compound & symmetry & case & functional & remark & result & measured \\
\hline
PtCu$_4$ (10-11) & No. 166 & 9.1 Å thick layer & r²SCAN & doubtful: it includes the strain energy of another functional's geometry & surface energy per unit area 1.75 J/m2 & - \\
HfNi$_2$Si$_2$ & No. 139 & niobium atom occupying a hafnium lattice site, 1 out of 5 & GGA-PBEsol & - & DOS near E$_F$ (about ±0.4 eV) 0.529 states/eV per atom & - \\
W$_4$Se$_7$S & No. 160 & ultrathin sheet, thickness 1 layer & HSE06@PBE & - & calculated bandgap 2.05 eV & - \\
zinc selenide & - & - & PET-OMAD-S (machine-learned potential) & - & volume per atom 22.4 Å^3/atom & volume 22.55 Å³/atom (diffraction) \\
ScAlO3 & R3c & - & rigid-ion Morse (force field) & - & volume per atom 10.0 Å^3/atom & ScAlO3 (Pnma): volume 9.30 Å³/atom (283 K, diffraction) \\
gallium(II) sulfide & - & cadmium atom occupying a gallium lattice site in a sheet, 1 out of 18 & PW91 & - & calculated width of the largest electronic gap close to E$_F$ 2.015 eV; calculated ε(lowest unoccupied) − ε(highest occupied) 0.205 eV & - \\
Pb4TeSSe2 (100) & I4/mmm & 12.3 Å film & GGA-PBEsol & - & calculated bandgap 0.62 eV & - \\
SnGeBi$_4$Te$_8$ & No. 12 & ultrathin sheet, 2-layer & rev-vdW-DF2 & - & electron affinity 4.53 eV & - \\
TaNbV$_2$O$_{10}$ & No. 75 & nitrogen atom occupying an oxygen lattice site (site 4 of 4), 1 out of 20 & GGA-PBEsol & - & substitution energy 5.34 eV & - \\
SiGe & No. 166 & - & GGA-PBEsol & - & ΔE$_f$ 0.01 eV per atom & - \\
GaScAl$_2$O$_6$ & No. 146 & - & DFT-LDA & - & m$_e$* 0.44 m₀ & - \\
WVS4 & P-6m2, no. 187 & sulfur-site bromine (next to 3 V), 6.25% Br & PBE+D3(BJ) & - & DOS near E$_F$ (about ±0.4 eV) 0.311 states/eV per atom & - \\
chromium(III) fluoride & No. 167 & - & GGA-PBEsol & - & volume per atom 11.6 Å^3/atom & - \\
Pt$_3$Au & No. 65 & - & GGA-PBEsol & - & length of lattice vector a 5.588 Å; b 7.934 Å; c-axis lattice parameter 2.789 Å & - \\
RuCoNi & No. 11 & - & MACE-MPA-0 (machine-learned potential) & - & bulk modulus B$_0$ 214 GPa & - \\
Sn$_3$GeS$_6$Se$_2$ & No. 12 & - & DFT-LDA & - & volume per atom 22.3 Å^3/atom & - \\